DFT results

Q: What does DFT-PBEsol give for In2AlGaO6 in R3 (+0.8% biaxial strain in the (0001) plane)?
A: The average volume per atom is 11.0 Å^3/atom.

Task: estimate the WC result for ordered Sn0.25Si0.75 in Pmma, no. 51.
Answer: average volume per atom 23.3 Å^3/atom

Task: estimate the PET-MAD-S 1.6+D3(BJ) (machine-learned potential) result for Hf3Si3N8 in R3 (+2.25% uniaxial strain along [0001]).
Answer: average volume per atom 11.6 Å^3/atom

Q: What does AM05 give for SiO2 (silica) in P6222, no. 180 (+1% uniaxial strain along [1-100])?
A: The average volume per atom is 14.0 Å^3/atom.
Experimentally, unstrained SiO2 (P6222) has a volume of 13.23 Å³/atom (diffraction).